{"formula": "La2H3O", "sg": "No. 224", "xc": "r²SCAN+rVV10", "calculated band gap [eV]": 0.00}
{"formula": "delafossite LuAgO2", "sg": "R-3m", "xc": "r²SCANh", "calculated band gap [eV]": 3.29}
{"formula": "In5CuSe4S4", "sg": "No. 111", "xc": "HSE", "calculated band gap [eV]": 1.42, "expt.": "In5CuSe4S4 (phase not stated): band gap 1.3 eV (film, spray pyrolysis)"}
{"formula": "bcc barium", "xc": "HSE", "calculated band gap [eV]": 0.00, "expt.": "band gap 0 eV (bcc, a metal, no gap)"}
{"formula": "tetradymite-type Sb2Te2Se", "xc": "HSE", "calculated band gap [eV]": 0.39, "expt.": "band gap 0.34 eV (296 K, optical transmission)"}
{"formula": "TaW8", "sg": "I4/mmm", "xc": "vdW-DF-cx", "calculated band gap [eV]": 0.00}
{"formula": "Cu2In2Te3S", "sg": "C2", "xc": "r²SCAN+rVV10", "calculated band gap [eV]": 0.43}
{"formula": "SnCdAsP", "sg": "No. 24", "xc": "HSE", "calculated band gap [eV]": 0.68}
{"formula": "GaHfCu2", "sg": "No. 225", "xc": "r²SCAN", "calculated band gap [eV]": 0.00}
{"formula": "Al4GeO8", "sg": "No. 12", "xc": "PBE0", "calculated band gap [eV]": 6.75}
{"formula": "hexagonal BaAl2O4", "sg": "P63", "xc": "HSE", "calculated band gap [eV]": 5.80, "expt.": "optical gap 6.5 eV (roughly, at 10 K, by ultraviolet excitation spectroscopy, on a powder)"}
{"formula": "LiKO", "sg": "No. 64", "xc": "HSE", "calculated band gap [eV]": 4.13}
{"formula": "Ga2GeSe", "sg": "No. 122", "xc": "HSE", "calculated band gap [eV]": 1.28}
{"formula": "Hg3ZrTe2Cl6", "sg": "P21/c", "xc": "HSE", "calculated band gap [eV]": 3.66}
{"formula": "Zn2MgAs2", "sg": "No. 164", "xc": "optB86b-vdW", "calculated band gap [eV]": 0.00}
{"formula": "DyFe2Si2", "sg": "I4/mmm", "xc": "r²SCAN", "remark": "4f levels left out", "calculated band gap [eV]": 0.00}
{"formula": "Mg3BaGeN4", "sg": "No. 8", "xc": "HSE", "calculated band gap [eV]": 2.72}
{"formula": "SnAu2F8", "sg": "No. 2", "xc": "HSE", "calculated band gap [eV]": 3.11}
{"formula": "Bi2P2S3", "sg": "No. 166", "xc": "optB86b-vdW", "calculated band gap [eV]": 0.00}
{"formula": "GaCuSeS", "sg": "No. 9", "xc": "HSE", "calculated band gap [eV]": 1.74, "expt.": "GaCuSeS (I-42d): optical gap 1.92 eV (temperature not clearly stated, probably 77 K, absorption)"}
{"formula": "rubidium manganese bromide (RbMnBr3)", "sg": "No. 185", "xc": "r²SCAN+U+rVV10", "calculated band gap [eV]": 4.10}
{"formula": "defect chalcopyrite mercury gallium telluride", "xc": "HSE", "calculated band gap [eV]": 1.53}
{"formula": "germanium monosulfide (GeS)", "sg": "No. 63", "xc": "HSE", "calculated band gap [eV]": 0.83, "expt.": "GeS (Pnma): band gap 1.59 eV (single crystal, room-temperature absorption)"}
{"formula": "calcium orthogermanate (Ca2GeO4)", "sg": "No. 62", "xc": "HSE", "calculated band gap [eV]": 5.44}
{"formula": "ZnMgS2", "sg": "No. 115", "xc": "TASK", "calculated band gap [eV]": 4.42}
{"formula": "Cu2SnTe2S", "sg": "Imm2", "xc": "GGA-PBEsol", "calculated band gap [eV]": 0.00}
{"formula": "Mo3TiN4", "sg": "No. 221", "xc": "r²SCAN", "calculated band gap [eV]": 0.00}
{"formula": "Cu2ZnSnTeSe3", "sg": "P1", "xc": "HSE", "calculated band gap [eV]": 0.72}
{"formula": "ErAlO3", "sg": "Pnma", "xc": "HSE", "remark": "4f levels left out", "calculated band gap [eV]": 7.76}
{"formula": "In2NiCa", "sg": "No. 63", "xc": "r²SCAN+rVV10", "calculated band gap [eV]": 0.00}
{"formula": "GaAl3N4", "sg": "Pm", "xc": "DD-r²SCANH with spin-orbit coupling", "calculated band gap [eV]": 5.81, "expt.": "Al0.75Ga0.25N (alloy, wurtzite, P63mc): band gap 5.25 eV (film, 300 K, deep-UV photoluminescence)"}
{"formula": "α-gallium(III) oxide", "xc": "HSE", "calculated band gap [eV]": 4.64, "expt.": "band gap 5.1 eV (α, corundum)"}